According to HISS, orthorhombic Br5 Cl1 Hf2 (Amm2) has a computed E_g (direct) of 1.137 eV.
At the rVV10 level, C4H4O2 (P21) (at 0.5 GPa) shows a computed E_g (direct) of 3.360 eV.
According to DSH, monoclinic Cd1 F4 H2 (C2/m) (at a pressure of 5 GPa) has a computed E_g (direct) of 10.64 eV.
At the DFT-LDA level, tetragonal Ba1 Cs2 F2 Sr1 Te2 (P4mm) (at a pressure of 1.5 GPa) shows a computed E_g (direct) of 1.137 eV.
At the MS2 level, rhombohedral BiAlO3 (+1.2% [11-20] uniaxial strain) shows a computed E_g (direct) of 3.037 eV.
According to HSE06 hybrid DFT, cubic Be1 Hg3 S4 (P-43m) has a computed E_g (direct) of 1.501 eV, a harmonic average of the effective mass of holes over crystal directions of 0.866 m0, a G_Hill of 25.56 GPa, a VRH-averaged elastic modulus E of 68.11 GPa, an elastic stiffness coefficient c11 of 88.76 GPa and an elastic stiffness coefficient c12 of 57.01 GPa.
According to mBJ, Zr2N2Te (Immm) (+1% biaxial strain in the (001) plane) has a computed E_g (direct) of 0.860 eV.
Experiment gives LiTaO3 (R3c) a smallest direct gap of 4.9 eV (298 K). According to HSE12s, LiTaO3 (R-3c) has a computed E_g (direct) of 5.074 eV.
At the SCAN+rVV10 level, MgCd2Zn2O5 (I-4m2) (+1.6% biaxial strain in the (001) plane, other dimensions held) shows a computed E_g (direct) of 0.736 eV.
At the HSE06 hybrid DFT level, rhombohedral Cd1 Mg3 O7 Zn3 (R3m) (+2.4% (0001) biaxial strain) shows a computed E_g (direct) of 2.163 eV.
As measured, TeO2 (alpha-TeO2 (paratellurite), P41212) has a smallest direct gap of 3.79 eV (powder, diffuse reflectance spectroscopy). At the DSH+SOC level, gamma-tellurium dioxide shows a computed E_g (direct) of 5.430 eV and a median optical excitation energy of 8.888 eV.
Measurements on La2O3 (C-form, Ia-3) find an optical gap of 5.6 eV (film, onset of strong absorption, UV absorption edge). According to HSE06 hybrid DFT, orthorhombic La2O3 (lanthanum oxide) (Pnma) (+1% (100) biaxial strain) has a computed E_g (direct) of 4.109 eV.